monoclinic ordered Sn₀.₇₅Ge₀.₂₅O₂ in P2/m / PBE+D3 / CBM effective mass: 0.28 mₑ
cubic Ba₂BiTaO₆, -1.5% uniaxial deformation along [001] / PBE / density: 7.808 g cm⁻³ / average nearest-neighbor distance: 2.237 Å / shortest bond length from Bi to its first coordination sphere: 2.291 Å / distance from bismuth to the furthest atom in its first coordination sphere: 2.344 Å / mean transverse normal strain: 0.318 %
Na2ScBiSb in P4/nmm, on the lattice of Na2NdBiSb / PBE (remark: doubtful) / near-Fermi-level density of states (DOS, window half-width ≈ 0.2 eV): 0.347 states/eV per atom
trigonal S1 Se1 Ti1 in P3̄m1 / rVV10 / calculated bandgap: 0.0 eV
trigonal Ge7 Pb1 in P3m1, +2% uniaxial deformation along [0001] / SevenNet-0 (machine-learned potential) / E_strain: 0.959 meV atom⁻¹ / applied uniaxial stress (σ > 0 for tension): 0.575 GPa
4H-Ge in P6₃/mmc, +0.75% isotropic strain within the (0001) plane / PBE0 (remark: doubtful: the step to a band edge, which was taken from another method's bands, may not hold here) / calculated bandgap: 0.3 eV
tetragonal As1 Mo1 in I4₁md / PET-OMAD-S (machine-learned potential) / c44: 65.51 GPa
hexagonal Co1 Cu1 in P6̄m2, -2.4% isotropic strain within the (112̄0) plane / LDA / net magnetization: 0.7 μ_B/atom
LiAgS2 in Pnnm / LDA / mean atomic volume: 17 Å3/atom
spinel GeFe₂O₄, +1.5% isotropic strain within the (111) plane / PET-OMat-S (machine-learned potential) / mean atomic volume: 11 Å3/atom; vs experimental value: unstrained GeFe2O4 (Fd-3m): volume = 10.63 Å³/atom (diffraction)
rhombohedral Ga1 In1 Se2 Te1 in R3m / PBE+D3(BJ) / near-Fermi-level density of states (DOS, window half-width ≈ 0.2 eV): 0.260 states/eV per atom
Cl1 Ge1 P1 Sn1, 2D form, both in-plane lattice constants changed by +2.25% / PBEsol / ionisation energy: 5.6 eV
InAl3As4 in Amm2 / PBEsol / density: 4.261 g cm⁻³ / average nearest-neighbor distance: 2.477 Å / lattice parameter along the a axis: 4.090 Å / b lattice parameter: 8.177 Å / c-axis length: 11.55 Å / mean distance d_avg of the 4 nearest atoms from the In site: 2.589 Å
bcc Sr / r²SCAN / near-Fermi-level density of states (DOS, window half-width ≈ 0.2 eV): 1.451 states/eV per atom / Fermi velocity averaged over the Fermi surface: 2.939 10⁵ m/s / G_Hill: 3.52 GPa / Young's modulus (Voigt–Reuss–Hill average): 9.49 GPa / c11: 10.89 GPa / c12: 10.03 GPa; vs experimental value: Sr (Fm-3m): shear modulus = 6.03 GPa; Sr (fcc, Fm-3m): Young's modulus = 16 GPa
Sb2STe2 in R3m, +1% biaxial strain in the (0001) plane, other dimensions held / LDA / lowest zone-center optical phonon frequency (negative if imaginary): 51.33 cm^-1
trigonal Al1 As1 Ga1 Sb1 in P3m1, +2% isotropic strain within the (0001) plane / PBEsol (remark: without LO-TO splitting) / top zone-centre optical mode: 308 cm^-1